First-principles data

| Compound | Space group | Case | Theory | Remark | Result | measured |
|---|---|---|---|---|---|---|
| NiCaS<sub>2</sub> | Cmcm | - | HSE06 | doubtful | theoretical smallest direct gap 1.242 eV | - |
| Zn<sub>3</sub>Mg<sub>2</sub>S<sub>2</sub>Te<sub>3</sub> | R3m | - | PBEsol | - | theoretical smallest direct gap 0.639 eV | - |
| Al<sub>2</sub>Ga<sub>4</sub>P<sub>3</sub>As<sub>3</sub> | P-4m2 | - | HSE06 | - | theoretical smallest direct gap 2.133 eV | - |
| HgCa<sub>2</sub>O<sub>2</sub>Cl<sub>2</sub> | C2/m | - | LDA | - | theoretical smallest direct gap 3.506 eV | - |
| ZrHfN<sub>2</sub>O | I4mm | [110] axis strained uniaxially by +1.5% | PBEsol | - | theoretical smallest direct gap 1.877 eV | - |
| Cd<sub>3</sub>S<sub>2</sub>Se | R3m | - | MVS | - | theoretical smallest direct gap 1.920 eV | - |
| Mg2In2O5 | R3m | +3% uniaxial strain along [0001] | r²SCAN | - | theoretical smallest direct gap 2.189 eV | - |
| Al<sub>2</sub>GaPAs<sub>2</sub> | I-4m2 | +2.4% isotropic strain within the (001) plane | HSE06 | - | theoretical smallest direct gap 1.890 eV | - |
| YAgSe2 | P3m1 | - | r2SCANh | - | theoretical smallest direct gap 2.780 eV | - |
| CdZnMg<sub>2</sub>O<sub>4</sub> | I-4 | - | HSE06 | - | theoretical smallest direct gap 3.124 eV | - |
| Al<sub>3</sub>B<sub>3</sub>P<sub>4</sub>As<sub>2</sub> | P3m1 | - | SCAN | - | theoretical smallest direct gap 1.017 eV | - |
| Al<sub>2</sub>InP<sub>2</sub>As | Cm | with the lattice vectors of InAl<sub>2</sub>P<sub>2</sub>Sb | MS-B86bl | - | theoretical smallest direct gap 1.633 eV | - |
| In<sub>2</sub>CuAuTe<sub>4</sub> | I-42m | - | B3LYP | - | theoretical smallest direct gap 0.488 eV | - |
| Ga<sub>2</sub>S<sub>3</sub> (gallium(III) sulfide) | Imm2 | - | B3PW91 | - | theoretical smallest direct gap 3.060 eV | Ga2S3 (Cc): band gap = 2.8 eV |
| In<sub>4</sub>Se<sub>5</sub>S | Cm | +2.4% uniaxial deformation along [010], cell otherwise fixed | optB88-vdW | - | theoretical smallest direct gap 0.613 eV | - |
| Hg<sub>3</sub>Mg<sub>4</sub>S<sub>6</sub>Se | R3m | pressurized to 1 GPa | HSE06 | - | theoretical smallest direct gap 1.095 eV | - |
| Hg<sub>2</sub>ZnCdSTe<sub>3</sub> | Amm2 | -2.4% equibiaxial strain in (001), other strain components zero | HSE06 | - | theoretical smallest direct gap 0.753 eV; E<sub>strained</sub> − E<sub>unstrained</sub> 12.36 meV/atom; average in-plane stress (tensile positive) -2.672 GPa | - |
| Ba2Zn2AsSbF2 | P4mm | -1.5% uniaxial strain along [100], other dimensions held | PBE0-1/3 | - | theoretical smallest direct gap 1.667 eV | - |
| Mg<sub>2</sub>Hg<sub>2</sub>S<sub>3</sub>Se | Pmm2 | - | HSE06 | - | theoretical smallest direct gap 1.758 eV | - |
| In2AlGaP3As | Cm | -1% biaxial strain in the (010) plane | HSE06 | - | theoretical smallest direct gap 1.850 eV | - |
| In3Al2P2As3 | R3m | - | OFR2 | - | theoretical smallest direct gap 0.838 eV | - |
| AuCaSrSb | F-43m | - | HISS+SOC | - | theoretical smallest direct gap 0.529 eV | - |
| K<sub>2</sub>PdBr<sub>4</sub> (potassium tetrabromopalladate(II)) | I4/mmm | - | HSE06 | - | theoretical smallest direct gap 2.790 eV | K2PdBr4 (P4/mmm): optical gap = 1.82 eV (single crystal, 8 K, optical absorption) |
| NaBO<sub>2</sub> (sodium metaborate) | I-42d | with the lattice vectors of AgBO<sub>2</sub> | rSCAN | - | theoretical smallest direct gap 6.305 eV | - |
| Cd4STe3 | Amm2 | - | HSE06 | - | theoretical smallest direct gap 1.104 eV | - |
| Ga2Hf2O7 | C2/m | - | r²SCAN | - | theoretical smallest direct gap 3.325 eV | - |
| MgO (magnesium oxide) | Pm-3m | - | DD-r2SCANH | - | theoretical smallest direct gap 7.024 eV | MgO (rock salt, Fm-3m): band gap = 7.7 eV |
| Cd<sub>5</sub>MgS<sub>2</sub>Te<sub>4</sub> | P3m1 | pressurized to 6 GPa | HISS | - | theoretical smallest direct gap 1.482 eV | - |
| Pb2MgSe2Te | Immm | - | HISS+SOC | - | theoretical smallest direct gap 1.338 eV | - |
| scheelite-type scandium vanadate | - | +1.5% equibiaxial strain in (001), other strain components zero | HSE06 | - | theoretical smallest direct gap 4.085 eV; E<sub>strained</sub> − E<sub>unstrained</sub> 6.332 meV/atom; average in-plane stress (tensile positive) 6.256 GPa | unstrained ScVO4 (I41/amd): optical gap = 3.49 eV (77 K, lowest band of the luminescence excitation spectrum) |
| Mg2ZnAs2 | P3m1 | -2.25% biaxial strain in the (0001) plane | SCAN | - | theoretical smallest direct gap 1.248 eV | - |
| Ba<sub>2</sub>H<sub>2</sub>O<sub>2</sub>ClBr | P3m1 | with the lattice vectors of Sr<sub>2</sub>H<sub>2</sub>O<sub>2</sub>ClBr | HSE06 | - | theoretical smallest direct gap 6.336 eV | - |